Cs₂Hg₆S₇ in P4₂nm; LAK; unit-cell parameter a 14.419 Å; c-axis length 4.274 Å [experiment: a = 13.958, c = 4.159 Å (tetragonal)]
beta-UO₃ in P2₁; PBE; formation energy from the elements -2.96 eV atom⁻¹ [experiment: formation enthalpy = -1220 kJ/mol (β)]
MnP-type IrSi in Pnma; SCAN; unit-cell parameter a 5.493 Å; b 3.273 Å; c-axis length 6.195 Å [experiment: a = 5.558, b = 3.211, c = 6.273 Å (diffraction, on the paper's own axes)]
L21 Ni₂TaAl; optB88-vdW; atomic volume 13.3 Å³/atom